Computed values

ScInZnSe3 (scandium indium zinc selenide) (#63), +2% (010) biaxial strain, out-of-plane dimension fixed
functional: r²SCANh
computed smallest direct gap: 2.051 eV
energy relative to the unstrained cell: 6.017 meV/atom
mean in-plane stress, positive in tension: 1.851 GPa

nitrogen (N) (#71), 4.5 GPa
functional: rev-vdW-DF2
computed smallest direct gap: 6.825 eV
measured: N2 (Pa-3): optical gap 8.5 eV (film, 6 K, VUV absorption)

ordered Ga0.25Al0.75P0.25As0.75 (#38), +3% (001) biaxial strain, out-of-plane dimension fixed
functional: HSE06 hybrid DFT
computed smallest direct gap: 1.655 eV

2H-copper gallium oxide
functional: HSE06 hybrid DFT
computed smallest direct gap: 3.815 eV
measured: CuGaO2 (Pna21): band gap 1.47 eV (powder, diffuse reflectance absorption edge)

Rb4HClBr2 (#10)
functional: PBEsol+D3(BJ)
computed smallest direct gap: 3.590 eV

Cd4Zn2SeS3Te2 (#5), -4.5% (001) biaxial strain, out-of-plane dimension fixed
functional: LAK
computed smallest direct gap: 1.653 eV

ordered In0.5Al0.5P (#160), +3% (11-20) biaxial strain, out-of-plane dimension fixed
functional: r2SCAN meta-GGA
computed smallest direct gap: 1.405 eV
measured: In0.5Al0.5P (alloy, F-43m): smallest direct gap 2.69 eV (film, 5 K)

ordered In0.25Ga0.5Al0.25As (#115)
functional: HSE06 hybrid DFT
computed smallest direct gap: 1.266 eV

CaIn2Te4 (calcium indium telluride) (#66)
functional: HSE03+SOC
computed smallest direct gap: 1.578 eV

Ba2TlIO6 (#148)
functional: RS-DDH
computed smallest direct gap: 4.368 eV

zinc gallate (ZnGa2O4) (#63)
functional: HSE06 hybrid DFT
computed smallest direct gap: 3.925 eV

Zn3CdO2S2 (C2), +2% biaxial strain in the (001) plane
functional: HSE06 hybrid DFT
computed smallest direct gap: 2.062 eV
energy relative to the unstrained cell: 4.689 meV/atom
mean in-plane stress, positive in tension: 2.260 GPa

BaSr2Te3 (barium strontium telluride) (#164)
functional: HSE06 hybrid DFT
computed smallest direct gap: 3.051 eV

Cs2Na2OAt2 (#139)
functional: r2SCAN meta-GGA
computed smallest direct gap: 1.615 eV

rock-salt ZnO (Fm-3m), -0.75% biaxial strain in the (110) plane
functional: HSE06 hybrid DFT
computed smallest direct gap: 3.741 eV
measured: unstrained ZnO (P63mc): band gap 3.44 eV

BeZn3Se4 (beryllium zinc selenide) (#115)
functional: HSE06 hybrid DFT
computed smallest direct gap: 2.889 eV